DFT results

C6H8Cl6Cu2N4 (space group P-1), -0.8% biaxial strain in the (001) plane | r²SCAN+D3(BJ) (remark: not the ground state) | lattice parameter a 3.779 Å | unit-cell parameter b 9.074 Å | lattice constant c 10.74 Å | crystallographic density D_x 2.411 g/cm^3 | mean nearest-neighbour distance 1.430 Å | shortest center-to-vertex distance in the Cl coordination polyhedron 2.062 Å [experiment: C6H8Cl6Cu2N4 (P-1): a = 3.878, b = 9.271, c = 10.716 Å (single crystal, 293 K, single-crystal X-ray diffraction, on the paper's own axes)]
Lu3Pb7 (space group Cmmm) | DFT-r2SCAN | lattice parameter a 4.538 Å | unit-cell parameter b 26.85 Å | lattice constant c 4.538 Å | crystallographic density D_x 11.87 g/cm^3 | mean nearest-neighbour distance 3.210 Å
β-SnS, +3% biaxial strain in the (001) plane | DFT-HSE06 | lattice parameter a 4.203 Å | unit-cell parameter b 12.10 Å | lattice constant c 4.026 Å | crystallographic density D_x 4.892 g/cm^3 | mean nearest-neighbour distance 2.554 Å | shortest center-to-vertex distance in the Sn coordination polyhedron 2.554 Å [experiment: unstrained SnS (orthorhombic, Pnma): density 5.08 g/cm³]
TiMo7 (space group Cmmm), -1% biaxial strain in the (100) plane | DFT-r2SCAN | lattice parameter a 3.176 Å | unit-cell parameter b 4.455 Å | lattice constant c 17.56 Å | crystallographic density D_x 9.619 g/cm^3 | mean nearest-neighbour distance 2.704 Å | shortest center-to-vertex distance in the Mo coordination polyhedron 2.696 Å
Na2ZnSiTe4 (space group I-4), at 2 GPa | DFT-PBEsol | lattice parameter a 7.263 Å | lattice constant c 8.714 Å | crystallographic density D_x 4.694 g/cm^3 | mean nearest-neighbour distance 2.654 Å | average distance from the Te site to its 2 nearest neighbors 2.535 Å
Cd5SSeTe3 (space group R3m), +1.5% biaxial strain in the (0001) plane | DFT-HSE06 | lattice parameter a 4.552 Å | lattice constant c 54.39 Å | crystallographic density D_x 5.390 g/cm^3 | mean nearest-neighbour distance 2.721 Å | shortest center-to-vertex distance in the Te coordination polyhedron 2.813 Å | largest Te–ligand distance in the first coordination shell 2.838 Å
Hf2SnO (space group Fdd2), at 2 GPa | DFT-r2SCAN | lattice parameter a 5.688 Å | unit-cell parameter b 9.575 Å | lattice constant c 10.54 Å | crystallographic density D_x 11.38 g/cm^3 | mean nearest-neighbour distance 2.328 Å | shortest center-to-vertex distance in the Sn coordination polyhedron 3.065 Å
NbW2Mo8 (space group C2/m), +1.2% biaxial strain in the (001) plane | DFT-r2SCAN | lattice parameter a 13.22 Å | unit-cell parameter b 4.534 Å | lattice constant c 6.865 Å | crystallographic density D_x 11.50 g/cm^3 | mean nearest-neighbour distance 2.705 Å | shortest center-to-vertex distance in the Nb coordination polyhedron 2.724 Å
Sr2Ni2As2N (space group C2/m), +2% uniaxial strain along [001] | DFT-r2SCAN | lattice parameter a 11.61 Å | unit-cell parameter b 3.958 Å | lattice constant c 7.192 Å | crystallographic density D_x 5.673 g/cm^3 | mean nearest-neighbour distance 2.210 Å | shortest center-to-vertex distance in the As coordination polyhedron 2.357 Å
In3Al2P3As2 (space group R3m), -2.4% biaxial strain in the (0001) plane | DFT-HSE06 | lattice parameter a 4.011 Å | lattice constant c 51.05 Å | crystallographic density D_x 4.490 g/cm^3 | mean nearest-neighbour distance 2.461 Å | shortest center-to-vertex distance in the As coordination polyhedron 2.457 Å | largest As–ligand distance in the first coordination shell 2.615 Å
Hf8Ru3Pd (space group P4/mmm) | DFT-r2SCAN | lattice parameter a 3.251 Å | lattice constant c 21.18 Å | crystallographic density D_x 13.63 g/cm^3 | mean nearest-neighbour distance 2.816 Å
PtPdAgIn (space group Pmmm) | DFT-r2SCAN | lattice parameter a 3.828 Å | unit-cell parameter b 4.151 Å | lattice constant c 4.200 Å | crystallographic density D_x 13.04 g/cm^3 | mean nearest-neighbour distance 2.823 Å
Ga2Al3P5 (space group R3m) | DFT-r2SCAN | lattice parameter a 3.864 Å | lattice constant c 47.30 Å | crystallographic density D_x 3.057 g/cm^3 | mean nearest-neighbour distance 2.365 Å | shortest center-to-vertex distance in the P coordination polyhedron 2.363 Å | largest P–ligand distance in the first coordination shell 2.371 Å
BeCu2GeS4 (space group I-4), -0.5% biaxial strain in the (001) plane | DFT-HSE06 | lattice parameter a 5.220 Å | lattice constant c 10.11 Å | crystallographic density D_x 4.061 g/cm^3 | mean nearest-neighbour distance 2.175 Å | shortest center-to-vertex distance in the Be coordination polyhedron 2.109 Å | largest Be–ligand distance in the first coordination shell 2.109 Å
tetragonal CHN | HSE06+D3 (remark: doubtful: two programs disagree under rVV10) | lattice parameter a 4.424 Å [experiment: a = 4.63, c = 4.34 Å (phase I (tetragonal, high-temperature), diffraction)]
Ge4SnSTe4 (space group R-3m), at 1 GPa | DFT-r2SCAN | lattice parameter a 4.172 Å | lattice constant c 51.07 Å | crystallographic density D_x 6.159 g/cm^3 | mean nearest-neighbour distance 2.919 Å | shortest center-to-vertex distance in the Te coordination polyhedron 2.958 Å | largest Te–ligand distance in the first coordination shell 3.115 Å